First-principles data

La5GaSe4 (I4/m, #87) / MACE-MPA-0 (machine-learned potential) / atomic volume: 29 A^3/atom
Sc2InSe (P63/mmc, #194) / DFT (PBEsol) / atomic volume: 22 A^3/atom
ordered Mg0.5Zn0.5La (P4/mmm, #123) / MACE-MPA-0 (machine-learned potential) / atomic volume: 29 A^3/atom
V6CrRu5 (Immm) / r2SCAN+rVV10 / atomic volume: 13 A^3/atom
Co3CuAl4 (P4/mmm, #123) / r2SCAN+rVV10 / atomic volume: 12 A^3/atom
Zn2Ga3Al3 (C2/m) / DFT (r2SCAN) / atomic volume: 16 A^3/atom
Ge2Te (P21/m, #11) / rVV10 / atomic volume: 29 A^3/atom
TiNb2Ge (Cmcm, #63) / DFT (r2SCAN) / atomic volume: 17 A^3/atom
SrCaAg4Al4 (Imma, #74) / DFT (PBEsol) / atomic volume: 21 A^3/atom
CuBiTe3 (Cmc21, #36) / hybrid DFT (HSE06) / atomic volume: 32 A^3/atom
Bi2S2Te (R3m, #160) / rev-vdW-DF2 / atomic volume: 29 A^3/atom
CdZn2SSe2 (I-4m2) / DFT (PBEsol) / atomic volume: 23 A^3/atom
Ca4Zn2N2BiSb (I4/mmm, #139) / PET-OMAD-S (machine-learned potential) / atomic volume: 20 A^3/atom
Bi2Sb6Te9S3 (Pm, #6) / DFT (PBEsol) / atomic volume: 32 A^3/atom
CoPt2Ge4 (C2/m, #12) / DFT (PBEsol) / atomic volume: 16 A^3/atom
NbRhAl2 (P4/mmm, #123) / DFT (PBEsol) / atomic volume: 15 A^3/atom
La6RhCo2 (P-31m, #162) / r2SCAN+rVV10 / atomic volume: 32 A^3/atom
Ti2Ga3 (P4/m, #83) / DFT (PBEsol) / atomic volume: 15 A^3/atom [measured: volume 15.84 Å³/atom (diffraction)]
Ag2Au2Sn (Cm, #8) / SOGGA / atomic volume: 18 A^3/atom
ZrTiVN4 (Cmc21, #36) / DFT (PBEsol) / atomic volume: 10 A^3/atom
Nb2FePd (P4/mmm) / DFT (r2SCAN) / atomic volume: 15 A^3/atom
Zr5Ti3Se8 (Cm) / PET-MAD-S 1.6 (machine-learned potential) / atomic volume: 20 A^3/atom
SrNb2O6 (Pbam, #55) / SevenNet-0 (machine-learned potential) / atomic volume: 14 A^3/atom [measured: SrNb2O6 (P21/c): volume 13.18 Å³/atom (diffraction)]
TlCuSe (P4/nmm, #129) / r2SCAN+rVV10 / atomic volume: 22 A^3/atom
Na3LuAs2 (C2/m) / DFT (PBEsol) / atomic volume: 21 A^3/atom
chalcopyrite BeCN2 (I-42d) / hybrid DFT (HSE06) / atomic volume: 6 A^3/atom
rhombohedral As / r2SCAN+D4 / atomic volume: 22 A^3/atom [measured: volume 21.52 Å³/atom (299 K, diffraction)]
Ag4Al3 (Immm, #71) / MACE-MPA-0 (machine-learned potential) / atomic volume: 17 A^3/atom
Cd2Hg8Se3STe6 (Pm, #6) / DFT (r2SCAN) / atomic volume: 33 A^3/atom
Nb2NiS4 (P-1, #2) / DFT (r2SCAN) / atomic volume: 17 A^3/atom
MgHfPtZn (F-43m, #216) / DFT (r2SCAN) / atomic volume: 17 A^3/atom
Sc4SbS2 (Cmcm) / OFR2 / atomic volume: 20 A^3/atom